As measured, SnSe (orthorhombic (GeS-type, Pnma)) has an electron affinity of 4.03 eV ((100) face, photoemission plus optical absorption). According to rVV10, an atomically thin sheet of α-tin selenide (2 layers) has an electron affinity of 3.73 eV.

According to SevenNet-l3i5 (machine-learned potential), Rb2Cd8As5P (Pm) has a volume of 28.2 Å³/atom.

As measured, Si3N4 (Fd-3m) has a formation enthalpy of -776 kJ/mol (powder, oxide melt drop solution calorimetry). According to revPBE+D3, γ-Si3N4 (Fd-3m) (remark: doubtful: it includes the strain energy of another functional's geometry) has a formation energy of -0.90 eV/atom.

At the PBEsol level, the (0001) trigonal Bi2Mg2Ca surface (P-3m1) (7.6 Å film) shows a mean distance to the nearest neighbour of 2.914 Å, a distance between the film's outermost nuclei of 5.107 Å and a shortest distance between two atoms of 2.809 Å.

According to HSE06@PBE, a film with its surfaces parallel to the (100) planes of Al2O3 (alumina) (about 12 Å thick) has an electron affinity of 2.24 eV.

According to PBEsol, a neutral B vacancy in Sc2BC2 (I4/mmm) (under -0.75% of biaxial strain in the (001) plane, 25-atom cell) has a density of states within about 0.4 eV of the Fermi level of 0.368 states/eV per atom.

At the PBEsol level, the (010) M'-lutetium tantalate surface (16.2 Å film) shows a mean distance to the nearest neighbour of 1.959 Å, a distance between the film's outermost nuclei of 15.36 Å and a shortest distance between two atoms of 1.847 Å.

At the vdW-DF level, a B dopant on a C site (BC) in trigonal MoTiC (P3m1) (1 in 9) (remark: doubtful: it includes the strain energy of another functional's geometry) shows a substitution energy of 0.77 eV.

According to r2SCAN+rVV10, rhombohedral GeSb2STe3 (R3m) has a volume of 29.2 Å³/atom.

When LuAuSn (F-43m) is measured, a = 6.563 Å (MgAgAs type, X-ray powder diffraction). At the PBE level, LuAuSn (F-43m) shows a lattice constant a of 6.660 Å, a density of 11.03 g/cm³, a mean distance to the nearest neighbour of 2.884 Å and a shortest distance between two atoms of 2.884 Å.

According to PBE, rhombohedral AuLaO2 (R-3m) has a lattice constant a of 3.901 Å, a lattice constant c of 18.00 Å, a density of 7.724 g/cm³ and a mean distance to the nearest neighbour of 2.132 Å.

At the HSE06@PBE level, tetragonal SnHfO4 (I4_1md) shows a calculated smallest direct gap of 4.086 eV.

At the PBE level, the (0001) rhombohedral CrW4 surface (R-3m) (9.0 Å film) shows a surface energy of 3.72 J/m2.

When SnS2 (P-3m1) is measured, the electron affinity is 4.24 eV. At the PBEsol level, the (110) surface of SnS2 (I-42d) (8.1 Å film) shows an electron affinity of 4.89 eV.

At the HSE03 level, a Cd dopant on a Zn site (CdZn) in cubic perovskite potassium zinc fluoride (1 in 8) shows a calculated widest gap near the Fermi level of 5.617 eV and a calculated gap between filled and empty levels of 5.617 eV.

At the PBEsol level, an atomically thin sheet of ordered ZrTe1.5Se0.5 shows a density of states within about 0.4 eV of the Fermi level of 0.275 states/eV per atom and an energy of mixing from ZrSe2 and ZrTe2 as such sheets of 0.056 meV/atom.

According to PBE+D3(BJ), an atomically thin sheet of SnGeSb4Se8 (remark: doubtful: it includes the strain energy of another functional's geometry) has a formation energy of -0.23 eV/atom.

At the GFN1-xTB (tight binding) level, monoclinic ordered Sn0.2Si0.8 (C2) shows a highest zone-centre vibration of the computed cell of 478.7 cm⁻¹.

According to r2SCAN0, Ag3AuHg4Te4I4 (Pm) has a calculated band gap of 2.55 eV.

According to PET-OMat-S (machine-learned potential), Pb substituting for Li (site 2 of 2) in monoclinic Li2ZrO3 (C2/c) (1 in 12) has a substitution energy of 5.19 eV.

According to PBE, the (11-20) trigonal AlGaInAs3 surface (P3m1) (8.2 Å film) (remark: doubtful: it includes the strain energy of another functional's geometry) has a surface energy of 0.55 J/m2.

According to HSE03, La4As3N (Pm-3m) has a calculated band gap of 0.00 eV.

At the PET-OMAD-S (machine-learned potential) level, HgZnSe2 (P3m1) shows a formation energy of -0.41 eV/atom.

When Sb2S1.5Se1.5 (alloy, Pnma) is measured, the band gap is 1.33 eV (nanostructure, optical absorption). According to LDA, neutral interstitial S (S_{i}) in monoclinic ordered Sb2S1.5Se1.5 (Pm) (40-atom cell) has a calculated widest gap near the Fermi level of 0.727 eV and a calculated gap between filled and empty levels of 0.727 eV.